DFT results

PBEsol run on CuCo3 (space group P-6m2, hexagonal) finished: atomic volume = 11 Å³ per atom
PBE+U run on CrNa8O6 (space group P6_3cm, hexagonal) finished: total magnetic moment per atom = 0.1 μB/atom
PBEsol run on Bi2Te2Se, 2D slab, +1.6% biaxial strain in its plane finished: average nearest-neighbor distance = 3.051 Å, height difference Δz between the highest and lowest atoms = 7.081 Å, shortest Se nearest-neighbour distance = 3.085 Å, maximum first-shell Se–neighbour separation r_max = 3.085 Å
r2SCAN run on Au3Cu (space group Pm-3m) finished: atomic volume = 16 Å³ per atom; vs measured: volume 15.76 Å³/atom (diffraction)
PBE run on ordered Si0.375Ge0.625 (space group Cm, monoclinic), +1.5% biaxial strain in the (001) plane (remark: doubtful: the gap is so narrow that the bands may be crossed or inverted) finished: computed minimum direct band gap = 0.079 eV
LDA run on Hg2BaCTe (space group P3m1, trigonal) finished: computed E_g = 0.0 eV
PET-OMat-S (machine-learned potential) run on Al5N3P2 (space group R-3m, rhombohedral) finished: formation energy per atom = -0.6 eV atom⁻¹
PBEsol run on Cu5Ni (space group C2/m, monoclinic) finished: density of electronic states g(E) within roughly 0.2 eV on either side of the Fermi level = 0.417 states/eV per atom